{"compound": "Cu2ZnCl4", "space_group": "I-42m", "method": "DFT (r2SCAN)", "volume [Å³ per atom]": 21.6}
{"compound": "double perovskite Sr2YSbO6", "method": "r²SCANh", "computed band gap [eV]": 5.77}
{"compound": "TaV2B2", "space_group": "Pmc2_1, #26", "method": "DFT (r2SCAN)", "volume [Å³ per atom]": 10.8}
{"compound": "NiBe2", "space_group": "I4/mmm", "method": "DFT (r2SCAN)", "formation energy [eV per atom]": -0.32}
{"compound": "SrRu3Ir3As4", "space_group": "P-6m2, #187", "method": "DFT-PBE", "volume [Å³ per atom]": 16.1}
{"compound": "BiCdS2Br", "space_group": "C2/m, #12", "method": "DFT-PBE", "net magnetic moment [μB per atom]": 0.00}
{"compound": "Y2Rh3Ge", "space_group": "P6_3/mmc, #194", "method": "DFT (r2SCAN)", "net magnetic moment [μB per atom]": 0.00}
{"compound": "BaZn2Ge2", "space_group": "I4/mmm, #139", "method": "DFT-PBE", "volume [Å³ per atom]": 22.2}
{"compound": "SrHgO2", "space_group": "R-3m, #166", "method": "hybrid DFT (HSE06)", "volume [Å³ per atom]": 20.4, "lab value": "SrHgO2 (P3221): volume 20.14 Å³/atom (diffraction)"}
{"compound": "AlZrBO5", "space_group": "C2/c, #15", "method": "DFT-PBE", "volume [Å³ per atom]": 9.2}
{"compound": "LaCo2As2", "space_group": "I4/mmm, #139", "method": "DFT (r2SCAN)", "largest atomic moment [μB]": 1.03, "magnetisation [T]": 0.27, "size of the spin polarisation at Fermi level [%]": 4, "lead of parallel spins over the best other order [meV per magnetic atom]": 5.2, "lab value": "saturation moment per atom 0.2 μB (single crystal, 2 K, magnetization against field)"}
{"compound": "RbAcHgTe3", "space_group": "Cmcm", "method": "DFT (r2SCAN)", "net magnetic moment [μB per atom]": 0.00}
{"compound": "Ca2BeF6", "space_group": "C2", "method": "r²SCAN+rVV10", "net magnetic moment [μB per atom]": 0.00}
{"compound": "CrO(OH)", "space_group": "P213", "method": "DFT-PBE", "volume [Å³ per atom]": 7.6, "lab value": "CrO(OH) (Pmn21): volume 7.82 Å³/atom (diffraction)"}
{"compound": "Ca2Mg3CdN4", "space_group": "P3m1, #156", "method": "DFT (r2SCAN)", "electronic permittivity by r2SCAN": 6.02}
{"compound": "Y2Co3Si5", "space_group": "C2/c, #15", "method": "DFT (r2SCAN)", "formation energy [eV per atom]": -0.71}